Simulation summary

| crystal | symmetry | system | theory | remark | result | experimental value |
|---|---|---|---|---|---|---|
| double perovskite calcium magnesium tungstate | - | - | HSE06 | without LO-TO splitting | highest phonon wavenumber at q = 0 (without LO–TO splitting) 850 cm-1 | highest zone-centre phonon 836 cm⁻¹ (powder, Raman) |
| CaMg4O5 | C2/m | - | r²SCAN | - | elastic shear modulus 110 GPa; Young's modulus E 265 GPa | - |
| AgScHfO4 | Pmc21 | - | r²SCAN | - | formation energy -2.97 eV atom⁻¹ | - |
| Nb2SiB2 | Pmmn | - | PBEsol | - | net magnetic moment μ 0.00 μB per atom | - |
| barium tetragermanate | Pca2_1 | - | derived from HSE06, and from the study of self-trapping (r2SCAN, with the carrier's self-interaction removed), with any spin-orbit correction | - | calculated bandgap with any SOC correction, minus the depth of the hole polaron level 2.62 eV | - |
| Na3LaAs2 | P-3m1 | - | HSE06 | - | calculated Eg 1.44 eV | - |
| silver | P-3m1 | - | r2SCAN+rVV10 | - | formation energy 0.08 eV atom⁻¹ | - |
| (001)-oriented Ti3Ir2Au2 surface | I4/mmm | - | r²SCAN | on (001), next to Au | kinetic barrier to dissociative adsorption of H2O gas with the r2SCAN meta-GGA 1.41 eV; H2O dissociation barrier relative to the adsorbed molecule at the r2SCAN level 1.64 eV; transition-state energy ETS for dissociative adsorption of H2O (r²SCAN) 1.41 eV; E_ads(dissociated H2O, adjacent fragments, r2SCAN) 1.05 eV | - |
| (101)-oriented Ti2Sn2F15 surface | P1 | - | r2SCAN+U+rVV10 | - | E_surf 0.21 J/m^2 | - |
| (116)-oriented VCr2 surface | I4/mmm | - | r²SCAN | - | E_surf 2.87 J/m^2 | - |
| NiMoO(PO4)2 | Pnma | - | r2SCAN+U | the magnetic order is undecided | maximum on-site magnetic moment 1.70 μ_B; Js 0.14 T; E(lowest non-FM order) − E(FM) 1 meV per magnetic atom | - |
| Cu7GaAl6O14 | R-3 | - | r²SCAN | - | B0 186 GPa | - |
| (001)-oriented Pt2Ge surface | I4/mmm | - | the study of adsorption in the RPA (on RPBE's orbitals and structures) | - | ΔE_RPA(top − best non-top site) for CO 0.29 eV; E(top) − E(best other site) for H in the RPA 0.26 eV | - |
| Zr4W3Re5 | Amm2 | - | r²SCAN | - | theoretical density 14.33 g/cm³; ΔE vs. competing phases 9 meV atom⁻¹; E_coh 7.34 eV atom⁻¹; DOS at the Fermi level 0.79 per eV per atom | - |
| copper selenate | P-1 | - | r2SCAN+U+rVV10 | - | maximum on-site magnetic moment 0.74 μ_B; Js 0.00 T; E(lowest non-FM order) − E(FM) -14 meV per magnetic atom | CuSeO4 (Pnma): ordered moment 0.9 μB (for Cu, give or take 0.1, at 7.2 K, by neutron diffraction, on a powder) |
| Cs2PtTe2S | C2/m | - | HSE06 | - | calculated Eg 1.18 eV | - |
| Cu3Cd2Al3Te6Se2 | P2 | - | r²SCAN | - | net magnetic moment μ 0.00 μB per atom | - |
| LaNdO3 | P3m1 | - | HSE06 | 4f levels left out | calculated Eg 5.32 eV | - |
| ZrFe4Si2 | Pnnm | - | r²SCAN | the magnetic order is undecided | maximum on-site magnetic moment 2.58 μ_B; Js 1.15 T; magnitude of the spin polarization at the Fermi level 3 %; E(lowest non-FM order) − E(FM) 3 meV per magnetic atom | - |
| PtMoO4 | C2/c | - | HSE06 | - | calculated smallest direct gap 2.86 eV | - |
| TiTa3Si2 | Cmmm | - | r²SCAN | - | formation energy -0.66 eV atom⁻¹ | - |
| Sr7Cu16SnO24 | Pmm2 | - | r2SCANh | - | maximum on-site magnetic moment 0.63 μ_B; Js 0.00 T | - |
| Pt14Te25 | P3 | - | r2SCAN+rVV10 | - | formation energy -0.40 eV atom⁻¹ | - |
| CdS | P63/mmc | - | r2SCAN+rVV10 | - | volume per atom 20.3 A^3/atom | CdS (F-43m): volume 24.81 Å³/atom (diffraction) |
| LaCo2Al9 | I4_1/amd | - | r²SCAN | - | elastic shear modulus 64 GPa; Young's modulus E 160 GPa | - |
| Ac2Te3O12 | P2_1/c | - | HSE06 | - | net magnetic moment μ 0.00 μB per atom | - |
| NiZrTe2 | P3m1 | - | r²SCAN | without spin-orbit coupling | calculated Eg 0.07 eV | - |
| aluminum sulfide | R-3c | - | r²SCAN | - | B0 106 GPa | - |
| (010)-oriented ZnBe2Se3 surface | Cc | - | r²SCAN | - | non-dissociative H2 adsorption energy with the r2SCAN functional -0.06 eV | - |
| Pb3Ta4O13 | R3m | - | r²SCAN | - | net magnetic moment μ 0.00 μB per atom | - |
| Ni2TaSi | P63/mmc | (10-13) surface, no spin | PBEsol | - | work function φ 4.68 eV | - |
| Ca4TiGe3O12 | R-3 | - | r²SCAN | - | B0 157 GPa | - |